DFT results

Task: estimate the HSE06@PBE result for a freestanding sheet of molybdomenite (lead selenite) (1-layer).
Answer: IP 6.85 eV

Q: What does PBEsol give for the (100) surface of Sr2MgB2S6 (C2/m) (14.5 Å film)?
A: The IP is 4.45 eV.

Task: estimate the rev-vdW-DF2 result for a freestanding sheet of BiSbTe₃ (R3m, #160) (2 layers thick) (remark: doubtful).
Answer: IP 5.05 eV

Q: What does PBE+D3(BJ) give for a (112̄0)-oriented surface of LaAgO₂ (P6₃/mmc, #194) (3.8 Å thick film)?
A: The IP is 4.52 eV.

In experiments on Li3Bi (Fm-3m), the ionisation energy is 3.6 eV (photoemissive threshold).
Q: What does HSE06 give for a (101̄1)-oriented surface of lithium bismuthide (P6₃/mmc, #194) (11.2 Å thick film)?
A: The IP is 3.64 eV.

Q: What does PBE give for a sheet of Si4H?
A: The IP is 4.71 eV.

Q: What does LDA give for a (001)-oriented surface of cesium triiodide (Pnma, #62) (5.0 Å thick film)?
A: The IP is 6.21 eV.

Task: estimate the r2SCAN+D3(BJ) result for a freestanding sheet of CdI2-type magnesium iodide (3 layers thick).
Answer: IP 6.72 eV

Q: What does PBEsol give for a (112̄0)-oriented surface of CdMnSeTe (R3m, #160) (6.5 Å thick film) (remark: not the ground state)?
A: The IP is 4.61 eV.

Q: What does WC give for a (010)-oriented surface of MgCdZn₂Te₄ (Cm, #8) (6.7 Å thick film)?
A: The IP is 5.39 eV.

Task: estimate the optB88-vdW result for a freestanding sheet of Pt₂S₂TeSe (remark: doubtful).
Answer: IP 6.43 eV

When SiO2 (amorphous) is measured, the ionisation energy is 9.4 eV.
Task: estimate the r2SCAN result for a (110)-oriented surface of silica (I4̄, #82) (18.8 Å thick film).
Answer: IP 8.45 eV

Q: What does PBEsol give for a sheet of SnHfO3 (R-3) (2 layers)?
A: The IP is 4.90 eV.

As measured, TiO2 (P42/mnm) has an ionisation energy of 8.2 eV ((110) face).
Q: What does PBEsol give for the (101) surface of rutile TiO2 (P42/mnm) (7.4 Å film)?
A: The IP is 6.50 eV.

Task: estimate the PBE+D4 result for the (100) surface of BaAl2Te4 (I422) (4.2 Å film).
Answer: IP 5.23 eV

Task: estimate the LDA result for a (010)-oriented surface of Ga₄P₂AsSb (Cm, #8) (8.0 Å thick film).
Answer: IP 5.12 eV